- δ′-NbN (P63/mmc), started as NiAs type: PET-OMat-S (machine-learned potential) atomic volume 11.1 Å^3/atom; vs lab value: volume 10.55 Å³/atom (diffraction)
- Li5AgO2S (P4/mmm), -1.5% strain applied along the [100] axis: PBEsol atomic volume 12.8 Å^3/atom
- TaNbCN (Pm), +2% (001) biaxial strain: PBEsol atomic volume 11.3 Å^3/atom
- Al5NP4 (Imm2), -0.8% uniaxial strain along [010]: PBE+D3 atomic volume 18.2 Å^3/atom